Simulation summary

- SbSBr (Pnma): rVV10 lattice constant a 8.333 Å, lattice constant b 4.018 Å, lattice constant c 9.892 Å; vs measured: a = 8.26, b = 3.97, c = 9.79 Å (diffraction, on the paper's own axes)
- Mg2Pb (Fm-3m): r²SCANh bulk modulus 44 GPa; vs measured: bulk modulus 38.6 GPa
- Ru2 Si2 U1 (I4/mmm): DFT (PBEsol) volume 15.9 Å³/atom; vs measured: volume 16.32 Å³/atom (diffraction)
- Pb5S2I6 (C2/m), on the r2SCAN+rVV10 structure: r²SCAN0 calculated least direct gap 3.34 eV; vs measured: optical gap 2.0 eV (approximate value, reflection spectra)